Simulation summary

- O$_{3}$Te in Fd$\bar{3}$m, #227: evGW0 from r2SCAN minimum vertical QP gap in eigenvalue-only self-consistent GW with fixed W (evGW0) 3.59 eV
- Au$_{3}$RbS$_{2}$ in P$\bar{3}$m1, #164: evGW0 from PBE minimum vertical QP gap in eigenvalue-only self-consistent GW with fixed W (evGW0) 3.25 eV
- Li2GeO3 in Cmc21: evGW0 from r2SCAN minimum vertical QP gap in eigenvalue-only self-consistent GW with fixed W (evGW0) 7.50 eV; vs experiment: optical gap = 6.0 eV
- BaBrMgP in P3m1, #156: evGW0 from r2SCAN minimum vertical QP gap in eigenvalue-only self-consistent GW with fixed W (evGW0) 3.53 eV
- ordered Rb$_{2}$Mg$_{0.5}$Zn$_{0.5}$O$_{2}$ in I222, #23: evGW0 from r2SCAN minimum vertical QP gap in eigenvalue-only self-consistent GW with fixed W (evGW0) 5.19 eV
- RbLiSn2O3 in R-3c: evGW0 from PBE minimum vertical QP gap in eigenvalue-only self-consistent GW with fixed W (evGW0) 3.35 eV
- ISbSe in Pnma, #62: evGW0 from r2SCAN minimum vertical QP gap in eigenvalue-only self-consistent GW with fixed W (evGW0) 2.32 eV
- AsHO$_{2}$ in P2$_{1}$, #4: evGW0 from r2SCAN minimum vertical QP gap in eigenvalue-only self-consistent GW with fixed W (evGW0) 6.96 eV
- CaH$_{3}$Li in Pm$\bar{3}$m, #221: evGW0 from PBE minimum vertical QP gap in eigenvalue-only self-consistent GW with fixed W (evGW0) 5.13 eV
- BaO$_{6}$PbTi$_{2}$ in R3m, #160: evGW0 from r2SCAN minimum vertical QP gap in eigenvalue-only self-consistent GW with fixed W (evGW0) 4.62 eV
- Mg$_{2}$N$_{3}$V in C2/m, #12: evGW0 from r2SCAN minimum vertical QP gap in eigenvalue-only self-consistent GW with fixed W (evGW0) 1.35 eV
- AsNbO$_{5}$ in P4/n, #85: evGW0 from r2SCAN minimum vertical QP gap in eigenvalue-only self-consistent GW with fixed W (evGW0) 6.02 eV